Computed values

Task: estimate the r2SCAN+SOC result for HfSe4 in P4/mcc.
Answer: atomic volume 24.9 Å³ per atom

Q: What does r2SCAN give for AgAl3AsPTe2 in I212121?
A: The atomic volume is 25.9 Å³ per atom.

Q: What does PET-MAD-S 1.6 (machine-learned potential) give for Ca3Zn in Pnma?
A: The atomic volume is 34.1 Å³ per atom.

Q: What does SevenNet-0 (machine-learned potential) give for BaMnAs2O8 in C2/m (remark: not the ground state)?
A: The atomic volume is 14.9 Å³ per atom.

Task: estimate the PET-OMat-S (machine-learned potential) result for ScAuZnIn in F-43m.
Answer: atomic volume 19.0 Å³ per atom

Q: What does r2SCAN give for Sr2FeNbO6 in P21/c (remark: not the ground state)?
A: The atomic volume is 12.5 Å³ per atom.

Task: estimate the PBEsol result for MgY2S3 in I4/mmm.
Answer: atomic volume 19.6 Å³ per atom

Task: estimate the PBEsol result for TiNbPd14 in Cmmm.
Answer: atomic volume 14.7 Å³ per atom

Q: What does EAM (force field) give for Fe3Co3NiPt in C2/m?
A: The atomic volume is 11.5 Å³ per atom.

Task: estimate the SevenNet-0 (machine-learned potential) result for Fe2NiGa in F-43m.
Answer: atomic volume 11.9 Å³ per atom
Measurements on Fe2NiGa (Fm-3m) find a volume of 12.07 Å³/atom (diffraction).

Task: estimate the SevenNet-0 (machine-learned potential) result for Mg3N2 (magnesium nitride) in R-3c.
Answer: atomic volume 12.2 Å³ per atom

Task: estimate the r2SCAN result for FrRbO4 in C2/m.
Answer: atomic volume 21.5 Å³ per atom

Task: estimate the HSE06 result for K2HgSnSe4 in I-42m.
Answer: atomic volume 29.6 Å³ per atom
Measurements on it find a volume of 28.27 Å³/atom (diffraction).

Q: What does r2SCAN give for CrMn2C in Cmcm?
A: The atomic volume is 9.1 Å³ per atom.

Task: estimate the PBEsol result for CdH2F4 in Fddd.
Answer: atomic volume 10.3 Å³ per atom

Q: What does PET-OMat-S (machine-learned potential) give for HgMoIr2 in P4/mmm?
A: The atomic volume is 16.3 Å³ per atom.

Task: estimate the GFN1-xTB (tight binding) result for In4NPAs2 in Pmm2.
Answer: atomic volume 24.1 Å³ per atom

Q: What does PBEsol give for SrAu2Sn2 in P-1?
A: The atomic volume is 24.8 Å³ per atom.

Q: What does r2SCAN+D3(BJ) give for LuHCl in R-3m?
A: The atomic volume is 16.8 Å³ per atom.

Q: What does LDA give for Cs3TlCd2Ti2O8 in P-4?
A: The atomic volume is 18.6 Å³ per atom.

Task: estimate the GFN1-xTB (tight binding) result for W6Se3S in Amm2.
Answer: atomic volume 17.0 Å³ per atom

Task: estimate the LDA result for potarite (PdHg) in P4/mmm.
Answer: atomic volume 16.4 Å³ per atom
Experiment gives PdHg (P4/mmm) a volume of 16.95 Å³/atom (diffraction).

Task: estimate the r2SCAN result for In2V2O7 in C2/m.
Answer: atomic volume 13.3 Å³ per atom

Q: What does r2SCAN give for CdGaAsS in R3m?
A: The atomic volume is 23.9 Å³ per atom.